## Pt3IrSi2 [P-4m2]
PET-MAD-S 1.6 (machine-learned potential) results
mean atomic volume: 15.2 Å³ per atom

## ErSi2 [P6/mmm]
PBEsol+U results
remark: not the ground state; doubtful: the run may have ended in a false, metastable or unconverged electronic or spin state
mean atomic volume: 18.6 Å³ per atom

## LiPdAl2 [Fm-3m]
HISS results
mean atomic volume: 13.8 Å³ per atom
experiment: volume 13.81 Å³/atom (diffraction)

## NiAs-type MgS
r²SCAN results
mean atomic volume: 17.7 Å³ per atom
experiment: MgS (Fm-3m): volume 17.61 Å³/atom (diffraction)

## Ge9C [R3m], uniaxially strained by -1.6% along [0001]
r2SCAN+rVV10 results
mean atomic volume: 20.3 Å³ per atom

## chalcopyrite MgSiP2 [I-42d], uniaxially strained by -0.75% along [001]
WC results
mean atomic volume: 20.9 Å³ per atom
experiment: unstrained MgSiP2 (I-42d): volume 20.65 Å³/atom (diffraction)

## Fe2CoSi [I-4m2]
HSE12 results
remark: doubtful: this method may have relaxed the cell to another structure than the given one
mean atomic volume: 11.5 Å³ per atom

## NbRu2Mn [Fm-3m]
r²SCAN results
mean atomic volume: 14.8 Å³ per atom

## Cs2TaNbO6 [Amm2]
GGA-PBEsol results
mean atomic volume: 15.3 Å³ per atom

## chalcopyrite CuInSe2, +1.6% (110) biaxial strain
GGA-PBEsol results
mean atomic volume: 24.5 Å³ per atom
experiment: unstrained CuInSe2 (I-42d): volume 24.30 Å³/atom (293 K, diffraction)

## LaScPS [R3m]
GGA-PBEsol results
mean atomic volume: 21.4 Å³ per atom

## Sr3Se2Te [P-3m1]
SOGGA results
mean atomic volume: 31.6 Å³ per atom

## RuPt [P-6m2]
GGA-PBEsol results
mean atomic volume: 14.2 Å³ per atom

## Mg2LaNbO6 [R3]
MACE-MPA-0 (machine-learned potential) results
mean atomic volume: 12.5 Å³ per atom

## Sc3RuAg2 [P4/mmm]
HSE06 results
mean atomic volume: 18.9 Å³ per atom

## Sr4ZnMg [P4/mmm]
r2SCAN+SOC results
mean atomic volume: 40.3 Å³ per atom

## NiCoGe2Si2 [R3m]
GGA-PBEsol results
mean atomic volume: 13.7 Å³ per atom

## Sc5In3N8 [Pmmm]
HSE06 results
mean atomic volume: 11.8 Å³ per atom

## PbCd3Se3Te [Pmm2], -3% (010) biaxial strain
GGA-PBEsol results
mean atomic volume: 31.4 Å³ per atom

## MgZr2C [R-3m]
PET-OMAD-S (machine-learned potential) results
mean atomic volume: 18.4 Å³ per atom

## SiGe [Imm2], at 0.5 GPa
GFN1-xTB (tight binding) results
mean atomic volume: 24.1 Å³ per atom

## FeCr2S4 [C2/m], under 3 GPa
HSE06 results
mean atomic volume: 13.1 Å³ per atom
experiment: FeCr2S4 (Fd-3m) at ambient pressure: volume 17.85 Å³/atom (diffraction)

## BiTaO4 [I41/a]
r²SCAN results
mean atomic volume: 13.4 Å³ per atom
experiment: BiTaO4 (Pnna): volume 13.72 Å³/atom (diffraction)

## ScSbSe3 [P21/m], uniaxially strained by +1% along [100]
PET-OMAD-S+D3(BJ) (machine-learned potential) results
mean atomic volume: 24.1 Å³ per atom

## Zr3MnO [Pm-3m], uniaxially strained by -1% along [110]
CHGNet 0.3.0 (machine-learned potential) results
mean atomic volume: 18.3 Å³ per atom

## Hf3Te2 [I4/mmm]
r2SCAN+D3(BJ) results
mean atomic volume: 24.7 Å³ per atom

## TiTa2V3N6 [P3m1]
r2SCAN+D3(BJ) results
mean atomic volume: 9.4 Å³ per atom

## ZnSe [Cmc21]
GGA-PBEsol results
mean atomic volume: 22.4 Å³ per atom
experiment: ZnSe (F-43m): volume 22.76 Å³/atom (diffraction)

## CuAuZnSiSe4 [I-4]
BEEF-vdW results
mean atomic volume: 23.8 Å³ per atom

## RuAl2 [I4/mmm], uniaxially strained by +0.75% along [001]
GGA-PBEsol results
mean atomic volume: 13.7 Å³ per atom

## In2Ga2Se3Te [Cm], +2% (100) biaxial strain
rVV10 results
mean atomic volume: 30.3 Å³ per atom

## Cs2CaCd2S4 [C2/m], uniaxially strained by -2.4% along [100]
r²SCAN results
mean atomic volume: 28.9 Å³ per atom